crystal & space group & case & method & theoretical energy band gap [eV] & observed \\
\hline
Tl3SiTe3 & P-1, triclinic & - & DFT-r2SCAN & 1.34 & - \\
Sr3Nb4O12 & Im-3, cubic & - & DFT-r2SCAN & 0.00 & - \\
RbAlTi3O8 & Cm, monoclinic & - & DFT-HSE06 & 4.26 & - \\
CaTe & F-43m, cubic & - & DFT-HSE06 & 3.85 & CaTe (Fm-3m): optical gap = 4.1 eV \\
B-Ta2O5 & - & - & DD-r²SCANH with spin-orbit coupling & 5.33 & Ta2O5 (Amm2): band gap = 4.0 eV (powder, diffuse reflectance) \\
K2MnCr2Se6 & C2/m, monoclinic & - & DFT-HSE06 & 0.52 & - \\
GaPSe2S2 & P21/c, monoclinic & - & an optimally tuned hybrid with spin-orbit coupling & 3.52 & - \\
CeNiTl & P-62m & - & DFT-r2SCAN & 0.00 & - \\
GaSbO3 & P21/c, monoclinic & - & DFT-HSE06 & 3.22 & - \\
SrAuO2 & C2/m, monoclinic & start: r²SCAN & GW (G0W0 from r²SCAN) & 3.16 & - \\
Cs2ThTe3 & C2/m, monoclinic & - & DFT-HSE06 & 2.69 & - \\
BaAg2Te2 & Pnma, orthorhombic & - & HSE06+D3 & 1.54 & - \\